First-principles data

Compound & Symmetry & System & Functional & Remark & Result & experimental value \\
\hline
ordered Mg0.5Hg0.5Se & P3m1 & - & DD-RSH-CAM & - & calculated VBM–CBM gap 1.32 eV & - \\
Cd1 Se1 & P3121 & - & DFT-HSE06 & doubtful & frequency of the lowest Γ-point optical mode (negative values denote imaginary frequencies) 13.20 cm⁻¹ & - \\
delafossite LaCuO2 & R-3m & -1.2% equibiaxial strain in (0001) & rev-vdW-DF2 & without LO-TO splitting & highest phonon wavenumber at q = 0 (without LO–TO splitting) 628 cm⁻¹ & unstrained LaCuO2 (3-layer polytype, R-3m): highest zone-centre phonon = 652 cm⁻¹ (powder, Raman) \\
Hf4InSnN2 & P-6m2 & - & BEEF-vdW & - & atomic volume 16.9 Å³/atom & - \\
Mg5 N2 Sb2 Sr1 & I4/mmm & - & DFT-HSE06 & doubtful: it includes the strain energy of another functional's geometry & mixing energy relative to Sr3NSb and Mg3NSb in the Pm-3m structure 77.13 meV atom⁻¹ & - \\
Ba1 Cl1 H1 S1 & P63mc & - & r2SCAN+rVV10 & - & atomic volume 24.7 Å³/atom & - \\
Ga1 P1 Te2 & R-3m & - & DFT-PBEsol & - & θD^el 268.6 K & - \\
Bi1 Li2 Sb1 Se4 & P2/m & - & DFT-PBEsol & - & speed of sound (shear waves, polycrystal) 2.066 km/s; θD^el 240.5 K & - \\
O2 Sb1 Y2 & I4/mmm & keeping the Y2BiO2 lattice & optB88-vdW & - & calculated VBM–CBM gap 0.00 eV & - \\
As2 Ni1 Sc1 Sr1 & I-4m2 & - & DFT-r2SCAN & - & frequency of the lowest Γ-point optical mode (negative values denote imaginary frequencies) 86.92 cm⁻¹ & - \\
MgZn5Se4Te2 & P31m & - & DFT-r2SCAN & - & cell parameter a 7.172 Å; lattice parameter c 6.804 Å; D_calc 5.053 g/cm³; average distance from each atom to its closest neighbor 2.497 Å & - \\
As1 Cl1 Te1 & P63mc & - & HSE06+D3 & - & calculated VBM–CBM gap 1.81 eV & - \\
Pb3SrO4 & Cmmm & - & optB88-vdW & doubtful: the gap is so narrow that the bands may be inverted & hole conductivity effective mass (directional harmonic mean) 0.107 m0 & - \\
MgScTi & P3m1 & - & revTPSS & - & DOS within ~0.2 eV of EF 1.062 states/eV per atom; ⟨vF⟩ 1.570 10⁵ m/s & - \\
Cd5 O6 Zn1 & R32 & - & DFT-r2SCAN & - & ω_max(Γ) of the simulation cell 498.2 cm⁻¹ & - \\
C4 Ta1 V2 W1 & Pmm2 & - & SOGGA & - & atomic volume 9.7 Å³/atom & - \\
Ba1 Hg1 O2 & P63/mmc & - & DFT-r2SCAN & - & atomic volume 23.9 Å³/atom & Ba1 Hg1 O2 (P6322): volume = 20.59 Å³/atom (diffraction) \\
Cs1 Ge1 I6 Sb1 & P312 & at a pressure of 3 GPa & DFT-PBEsol & - & frequency of the lowest Γ-point optical mode (negative values denote imaginary frequencies) -28.29 cm⁻¹ & - \\
F2 O3 Te2 & P-1 & - & HSE06+D3(BJ) & without LO-TO splitting & highest phonon wavenumber at q = 0 (without LO–TO splitting) 764 cm⁻¹ & - \\
Cu4 Zn5 & I4/mmm & at a pressure of 16 GPa & DFT-HSE06 & - & atomic volume 11.8 Å³/atom & - \\
ordered Cs0.5Rb0.5SrP & P4mm & - & DFT-r2SCAN & without LO-TO splitting & highest phonon wavenumber at q = 0 (without LO–TO splitting) 203 cm⁻¹ & - \\
Ni1 Pd1 Sn1 Ti1 & F-43m & - & r2SCAN+rVV10 & - & ΔEf -0.51 eV/atom & - \\
ordered AlP0.25As0.5Sb0.25 & I-4 & keeping the Ga4PAs2Sb lattice & r2SCAN+rVV10 & - & calculated smallest valence-to-conduction band gap at the same k-point 1.406 eV & - \\
Nb1 S1 & P-6m2 & - & MS-PBEl & - & atomic volume 15.5 Å³/atom & volume = 15.55 Å³/atom (diffraction) \\
Hf1 N1 Zr2 & C2 & - & DFT-PBEsol & - & DOS within ~0.2 eV of EF 0.597 states/eV per atom & - \\
ScTiN & P-6m2 & - & DFT-PBEsol & - & frequency of the lowest Γ-point optical mode (negative values denote imaginary frequencies) 88.11 cm⁻¹ & - \\
As1 In5 N2 Sb2 & Cm & - & SCAN+rVV10 & doubtful: it includes the strain energy of another functional's geometry & ΔEf 0.01 eV/atom & - \\
ZnGeTeO6 & P312 & - & SevenNet-l3i5+D3(BJ) (machine-learned potential) & - & atomic volume 11.1 Å³/atom & - \\
Al1 Au2 Ba1 Ca1 & I-4m2 & - & DFT-PBEsol & - & basal-plane ρλ 15.03 10⁻¹⁶ Ω m²; ρλ figure of merit for c-axis transport 27.75 10⁻¹⁶ Ω m²; Poisson's ratio (Hill) 0.385 & - \\
Mg1 Se4 Si1 Tl2 & I-42m & +2% equibiaxial strain in (001) & DFT-r2SCAN & - & atomic volume 27.9 Å³/atom & - \\
Ca1 Sb1 Sr1 & I4/mmm & - & DFT-PBEsol & - & atomic volume 33.3 Å³/atom & - \\
Bi2 O1 S2 & P4/nmm & +1.5% equibiaxial strain in (110) & rVV10 & - & frequency of the lowest Γ-point optical mode (negative values denote imaginary frequencies) -53.29 cm⁻¹ & - \\